DFT results

[PET-OMAD-S+D3(BJ) (machine-learned potential)] epsilon-indium(II) selenide, (0001) plane strained biaxially by -3%: cell volume per atom = 26 Å³ per atom
[LDA] cubic Cs2NaAlCl6 (Fm-3m): cell volume per atom = 25 Å³ per atom
[PBE] rock-salt ScSb (Fm-3m): cell volume per atom = 26 Å³ per atom; vs expt.: volume 25.05 Å³/atom (diffraction)
[PBE+D3] In (P6/mmm): cell volume per atom = 27 Å³ per atom; vs expt.: In (I4/mmm): volume 26.02 Å³/atom (diffraction)
[PET-OMAD-S (machine-learned potential)] monoclinic germanium(IV) oxide (C2/c), (001) plane strained biaxially by +1%: cell volume per atom = 16 Å³ per atom; vs expt.: unstrained GeO2 (P42/mnm): volume 9.26 Å³/atom (diffraction)
[PBE+D3] cubic trizinc diarsenide (Pn-3m): cell volume per atom = 20 Å³ per atom; vs expt.: volume 19.61 Å³/atom (diffraction)
[Stillinger-Weber (force field)] monoclinic CdHg2Zn3Te6 (Cm): cell volume per atom = 31 Å³ per atom
[PET-OMat-S (machine-learned potential)] orthorhombic diplatinum silicide (Pnnm): cell volume per atom = 16 Å³ per atom; vs expt.: Pt2Si (I4/mmm): volume 15.49 Å³/atom (diffraction)
[PET-MAD-S 1.6+D3(BJ) (machine-learned potential)] trigonal Ba3ZrTi2O9 (P-3m1): cell volume per atom = 13 Å³ per atom
[LDA] In3PSb2 (I4/mmm): cell volume per atom = 25 Å³ per atom
[r2SCAN] TaNbW5Mo (R3m), -1.6% biaxial strain in the (0001) plane: cell volume per atom = 16 Å³ per atom
[r2SCAN] Cu3Au-type ZrIr3: cell volume per atom = 16 Å³ per atom; vs expt.: volume 15.33 Å³/atom (diffraction)
[PBE+D3(BJ)] cubic LiMg2Hg (Fm-3m): cell volume per atom = 18 Å³ per atom
[rigid-ion Morse (force field)] orthorhombic Ba2ZrTiO6 (Pmm2), (001) plane strained biaxially by -0.75% (remark: doubtful): cell volume per atom = 14 Å³ per atom
[PBE] monoclinic MgZn3O4 (Cm), (001) plane strained biaxially by +4.5%: cell volume per atom = 13 Å³ per atom
[LDA] CoCuSb6 (Pmn21), +1.5% uniaxial strain along [010]: cell volume per atom = 23 Å³ per atom
[r2SCAN+D4] wurtzite AlP (P63mc): cell volume per atom = 20 Å³ per atom
[r2SCAN] cubic caesium tin iodide: cell volume per atom = 49 Å³ per atom; vs expt.: CsSnI3 (Pnma): volume 43.59 Å³/atom (300 K, diffraction)
[PBE] trigonal Ga2AlP3 (P3m1): cell volume per atom = 21 Å³ per atom
[LDA] monoclinic AlB2N3 (Cm), under 12 GPa pressure: cell volume per atom = 8 Å³ per atom
[SevenNet-0 (machine-learned potential)] rhombohedral In3AlO6 (R3): cell volume per atom = 12 Å³ per atom
[PET-OMAD-S (machine-learned potential)] monoclinic CuBiS3 (C2/m), under 6 GPa pressure: cell volume per atom = 19 Å³ per atom
[PET-OMat-S (machine-learned potential)] HfNi2Si2 (I4/mmm), +0.8% biaxial strain in the (001) plane: cell volume per atom = 14 Å³ per atom
[PBE] fluorite-type CoSi2 (Fm-3m): cell volume per atom = 13 Å³ per atom; vs expt.: volume 12.87 Å³/atom (diffraction)